DFT results

Calculations on B₂CdO₄ in Cccm, #66 with DFT-r2SCAN yield a mass density of 4.973 g/cc, an average nearest-neighbor distance of 1.609 Å, a cell length a of 4.049 Å, a cell length b of 8.075 Å, a c of 8.090 Å and an average Cd-site bond length (8 nearest neighbors) of 2.438 Å.

With DFT-r2SCAN, we obtain for ZrRh5 in Cmmm a mass density of 11.33 g/cc, an average nearest-neighbor distance of 2.706 Å, a cell length a of 3.880 Å, a cell length b of 11.79 Å, a c of 3.883 Å and an average Zr-site bond length (12 nearest neighbors) of 2.775 Å.

With DFT-r2SCAN, we obtain for Li₂ScTe₄Y in P-1, #2 a mass density of 5.018 g/cc, an average nearest-neighbor distance of 2.957 Å, a cell length a of 8.470 Å, a cell length b of 8.477 Å and a c of 8.497 Å.

Calculations on Al₃PtRu₂ in P4/mmm, #123 with DFT-r2SCAN yield a mass density of 9.772 g/cc, an average nearest-neighbor distance of 2.566 Å, a cell length a of 3.019 Å, a c of 8.912 Å and an average Ru-site bond length (8 nearest neighbors) of 2.567 Å.

With DFT-r2SCAN, we obtain for RuTa₇ in Im-3m, #229 a mass density of 16.37 g/cc, an average nearest-neighbor distance of 2.825 Å, a cell length a of 6.523 Å and an average Ru-site bond length (8 nearest neighbors) of 2.825 Å.

With DFT-r2SCAN, we obtain for In3BSb4 in P4/mmm a mass density of 6.648 g/cc, an average nearest-neighbor distance of 2.694 Å, a cell length a of 4.216 Å, a c of 11.83 Å and an average B-site bond length (6 nearest neighbors) of 2.743 Å.

Calculations on CoF₆Sr in R-3m, #166 with DFT-r2SCAN yield a mass density of 4.292 g/cc, an average nearest-neighbor distance of 1.946 Å, a cell length a of 7.131 Å, a c of 6.866 Å and an average Sr-site bond length (12 nearest neighbors) of 2.696 Å.

Calculations on CuGa₂GeO₅ in P3m1, #156 with r2SCAN+rVV10 yield a mass density of 6.139 g/cc, an average nearest-neighbor distance of 2.027 Å, a cell length a of 3.038 Å, a c of 12.04 Å and an average Ga-site bond length (3 nearest neighbors) of 1.890 Å.

With DFT-r2SCAN, we obtain for CoRuW in P6₃/mmc, #194 a mass density of 14.52 g/cc, an average nearest-neighbor distance of 2.475 Å, a cell length a of 4.170 Å, a c of 5.223 Å and an average W-site bond length (11 nearest neighbors) of 2.625 Å.

With DFT-r2SCAN, we obtain for Mn6AlGe in P-6m2 (remark: not the ground state) a mass density of 6.301 g/cc, an average nearest-neighbor distance of 2.692 Å, a cell length a of 5.455 Å, a c of 4.390 Å and an average Al-site bond length (12 nearest neighbors) of 2.710 Å.

Calculations on Al₄Ga₂P₃Sb₃ in P-4m2, #115 (P-4m2 order with 44% unlike pairs) with DFT-HSE06 yield a mass density of 3.986 g/cc, an average nearest-neighbor distance of 2.471 Å, a cell length a of 4.101 Å and a c of 17.47 Å.

With DFT-r2SCAN, we obtain for Rh3Ga in Fm-3m a mass density of 11.12 g/cc, an average nearest-neighbor distance of 2.638 Å, a cell length a of 6.091 Å and an average Rh-site bond length (8 nearest neighbors) of 2.638 Å.

Calculations on ClNa (+1.5% biaxial strain in the (110) plane) with DFT-PBEsol yield a mass density of 2.156 g/cc, an average nearest-neighbor distance of 2.812 Å, a minimum first-shell coordination distance d_min of Na of 2.812 Å, a longest Na–X distance (X = first-shell neighbor) of 2.847 Å and an out-of-plane strain normal to (110) of -1.040 %. In the lab, unstrained ClNa (halite, Fm-3m) shows a density of 2.17 g/cm³ (298 K).

Calculations on ZnPb3Se2Te2 in R3m with DFT-HSE06 yield a mass density of 7.562 g/cc, an average nearest-neighbor distance of 2.905 Å, a cell length a of 4.341 Å, a c of 44.40 Å and an average Zn-site bond length (6 nearest neighbors) of 2.956 Å.

With DFT-r2SCAN, we obtain for ordered Sc₀.₄In₀.₄Al₀.₂N in R-3m, #166 (R-3m order with 25% unlike pairs) a mass density of 6.109 g/cc, an average nearest-neighbor distance of 2.220 Å, a cell length a of 3.185 Å and a c of 77.32 Å.

Calculations on AsTeU in P4/nmm, #129 with DFT-PBEsol yield a mass density of 10.21 g/cc, an average nearest-neighbor distance of 2.968 Å, a cell length a of 4.077 Å, a c of 8.617 Å and an average U-site bond length (9 nearest neighbors) of 3.042 Å. Measurements on it find a = 4.167, c = 8.764 Å (diffraction). Measurements on AsTeU (UGeTe type, I4/mmm) find a density of 9.836 g/cm³ (X-ray diffraction).

With DFT-r2SCAN, we obtain for In₆MoO₁₂ in R-3, #148 a mass density of 6.906 g/cc, an average nearest-neighbor distance of 2.021 Å, a cell length a of 9.524 Å, a c of 8.970 Å and an average In-site bond length (6 nearest neighbors) of 2.198 Å.

With r2SCAN+rVV10, we obtain for Pt₂Se₈SnV in P2/m, #10 a mass density of 7.388 g/cc, an average nearest-neighbor distance of 2.535 Å, a cell length a of 6.478 Å, a cell length b of 3.705 Å, a c of 11.16 Å and a β (conventional cell) of 90.21 °.

Calculations on WFeCo6 in P4/mmm with DFT-PBEsol (remark: not the ground state) yield a mass density of 11.48 g/cc and a c of 3.496 Å.

Calculations on Fe₅Ga in C2/m, #12 (no spin) with DFT-r2SCAN yield a mass density of 9.177 g/cc and an average nearest-neighbor distance of 2.377 Å.

With DFT-r2SCAN, we obtain for CoGe₄Pt₃Zr₄ in Pm, #6 a mass density of 10.77 g/cc, an average nearest-neighbor distance of 2.576 Å, a cell length a of 6.654 Å, a cell length b of 3.958 Å, a c of 7.606 Å and a β (conventional cell) of 90.58 °.

With DFT-HSE06, we obtain for O₁₁P₂SrTa₂ in Cm, #8 a mass density of 5.116 g/cc, an average nearest-neighbor distance of 1.696 Å, a cell length a of 8.961 Å, a cell length b of 5.261 Å, a c of 9.895 Å and a β (conventional cell) of 106.9 °.

Calculations on ordered MnHgSe₀.₅Te₁.₅ in P3m1, #156 with DFT-PBEsol yield a mass density of 6.512 g/cc, an average nearest-neighbor distance of 2.678 Å, a cell length a of 4.454 Å, a c of 14.44 Å and an average Mn-site bond length (4 nearest neighbors) of 2.699 Å.

With DFT-r2SCAN, we obtain for MoZn12 in Im-3 a mass density of 7.427 g/cc, an average nearest-neighbor distance of 2.674 Å, a cell length a of 7.329 Å and an average Mo-site bond length (12 nearest neighbors) of 2.674 Å.

With DFT-r2SCAN, we obtain for OsPd₈ in I4/mmm, #139 a mass density of 12.94 g/cc, an average nearest-neighbor distance of 2.715 Å, a cell length a of 8.269 Å, a c of 3.909 Å and an average Os-site bond length (12 nearest neighbors) of 2.731 Å.

Calculations on AgRu₈ in I4/mmm, #139 with DFT-PBEsol yield a mass density of 12.34 g/cc, an average nearest-neighbor distance of 2.587 Å, a cell length a of 8.073 Å, a c of 3.785 Å and an average Ru-site bond length (12 nearest neighbors) of 2.680 Å.

With DFT-r2SCAN, we obtain for Ba₆Cu₅O₁₅ in R32, #155 a mass density of 6.121 g/cc, an average nearest-neighbor distance of 2.097 Å, a cell length a of 10.02 Å, a c of 12.93 Å and an average Cu-site bond length (6 nearest neighbors) of 1.983 Å.

With DFT-PBEsol, we obtain for MnRh₆Ta in P4/mmm, #123 a mass density of 12.77 g/cc, an average nearest-neighbor distance of 2.677 Å, a cell length a of 5.399 Å, a c of 3.808 Å and an average Mn-site bond length (12 nearest neighbors) of 2.685 Å.

Calculations on AgAu₃Pd₄Ta₄ in C2, #5 with DFT-PBEsol yield a mass density of 16.06 g/cc, an average nearest-neighbor distance of 2.784 Å, a cell length a of 9.429 Å, a cell length b of 8.400 Å, a c of 4.906 Å and a β (conventional cell) of 100.3 °.

Calculations on As₂CaO₈Ti in C2/m, #12 with DFT-HSE06 yield a mass density of 3.796 g/cc, an average nearest-neighbor distance of 1.753 Å, a cell length a of 8.233 Å, a cell length b of 5.482 Å, a c of 7.092 Å and a β (conventional cell) of 90.68 °.

With r2SCAN+D3(BJ), we obtain for Bi4S3 in R-3m a mass density of 7.733 g/cc, an average nearest-neighbor distance of 2.854 Å, a cell length a of 4.161 Å, a c of 80.07 Å and an average Bi-site bond length (first coordination sphere) of 2.911 Å. When Bi4S3 (ikunolite, R-3m) is measured, the density is 7.97 g/cm³.

Calculations on CuFeSn in Cmcm, #63 with DFT-PBEsol yield a mass density of 9.209 g/cc, an average nearest-neighbor distance of 2.544 Å, a cell length a of 4.314 Å, a cell length b of 7.511 Å, a c of 5.301 Å and an average Sn-site bond length (11 nearest neighbors) of 2.705 Å.